DFT results

compound & space group & method & remark & highest optical phonon frequency at Γ [cm-1] & expt. \\
\hline
bismuth tungsten oxide (Bi2WO6) & #136 & r2SCAN & has imaginary modes; without LO-TO splitting & 806 & Bi2WO6 (orthorhombic Aurivillius, Pca21): highest zone-centre phonon 816 cm⁻¹ (powder, 300 K, Raman) \\